Simulation summary

DFT-HSE06 run on AlLa2MnO6 (No. 123), under 12 GPa finished: calculated Eg = 0.00 eV
PBE+D3(BJ) run on PtSe4V (No. 12) finished: ΔEf = -0.43 eV/atom
PET-OMat-S (machine-learned potential) run on iridium finished: polycrystalline shear modulus in the Voigt-Reuss-Hill approximation = 214.3 GPa, polycrystalline Young's modulus (Hill) = 529.8 GPa, elastic stiffness c11 = 558.2 GPa, elastic stiffness c12 = 222.5 GPa, elastic stiffness c44 = 252.3 GPa, Poisson's ratio from the Hill-averaged bulk and shear moduli = 0.236; vs measured: shear modulus = 208.88 GPa (A1 (fcc)), Young's modulus = 524 GPa (annealed), C11 = 596 GPa (0 K), C12 = 242 GPa (single crystal, 300 K), C44 = 256 GPa (fcc, 298 K), Poisson's ratio = 0.26
DFT-PBE run on In3Sb (Pmm2) finished: average DOS within approximately ±0.2 eV of the Fermi level = 0.445 states/eV per atom, average electron speed at the Fermi level = 7.220 10⁵ m/s